DFT results

GGA-PBE gives cubic Laves phase Cr2Nb (+3% equibiaxial strain in (001)) a density of states within about 0.2 eV of the Fermi level of 1.048 states/eV per atom, an energy relative to the unstrained cell of 15.60 meV/atom and a mean in-plane stress, positive in tension of 6.150 GPa. r2SCAN meta-GGA gives the indium gallium phosphide InGa2P3 (#186) a shear modulus (Hill average) of 46.40 GPa, a Young's modulus (Hill average) of 116.3 GPa, an elastic constant C11 of 143.2 GPa, an elastic constant C12 of 49.63 GPa and an elastic constant C13 of 35.91 GPa. r2SCAN meta-GGA predicts that cristobalite-type AlPO4 (I-4) has an energy of formation of -2.85 eV/atom. In experiments on AlPO4 (P3221), the formation enthalpy is -1734 kJ/mol (298.15 K, HF solution calorimetry of Juza et al.). PBE0 gives the barium titanium tin oxide Ba2TiSnO6 (#225) (external pressure of 9 GPa) a calculated smallest direct gap of 5.627 eV. GGA-PBE predicts that Ga3InSSe3 (#156) has a hole mass (harmonic mean over directions) of 0.202 m_e. MACE-MPA-0 (machine-learned potential) predicts that CoNi2TeO6 (R3) (+4.5% shear strain between [11-20] and [0001]) has an energy relative to the unstrained cell of 3.832 meV/atom and a shear stress of 2.451 GPa. GGA-PBEsol gives Ag2GeIn2S6 (#9) (sheared by +2.25% between the [010] and [001] axes) a mean distance to the nearest neighbour of 2.367 Å, a shortest distance from Ge to its first shell of neighbours of 2.202 Å and a longest distance from Ge to its first shell of neighbours of 2.223 Å. GGA-PBEsol predicts that the lithium magnesium manganese oxide Li2MgMn3O8 (#166) (uniaxial strain ∥ [0001]: +2.4%, transverse dimensions constant) has a net moment of 0.64 μB/atom. When Li2MgMn3O8 (P4332) is measured, the net moment is 0.643 μB/atom (roughly, at 1.8 K, by magnetisation measurements, on a polycrystal). PBE+D3(BJ) predicts that bismuth selenide (#62) (-3% equibiaxial strain in (010)) has a longest distance from Bi to its first shell of neighbours of 3.340 Å and a strain normal to the (010) plane of 2.488 %. PET-OMAD-S (machine-learned potential) gives MoN (F-43m) (remark: doubtful: it includes the strain energy of another functional's geometry) an energy of formation of -0.22 eV/atom. Experimentally, MoN (phase not stated) has a formation enthalpy of -70 kJ/mol. r2SCAN meta-GGA gives Hg4SSe2Te (#8) (remark: doubtful) an energy of formation of -0.21 eV/atom. GGA-PBE gives the barium scandium niobium oxide Ba2ScNbO6 (#225) (constrained to the Ba2YNbO6 lattice) a mean distance to the nearest neighbour of 2.255 Å and a mean distance from the Sc site to its 6 nearest neighbours of 2.205 Å. HSE06@PBE predicts that Cd3SeTe2 (#44) (+1.5% equibiaxial strain in (001)) has a calculated smallest direct gap of 1.271 eV. GGA-PBE gives an isolated sheet of tin(II) iodide (constrained to the GeI2 lattice) an electron affinity of 3.34 eV. GGA-PBE predicts that O6PdSr2Te (#87) has a hole mass (harmonic mean over directions) of 1.359 m_e. PBE+D3(BJ) predicts that the indium gallium selenide InGaSe2 (#186) has a volume of 26.8 Å³/atom.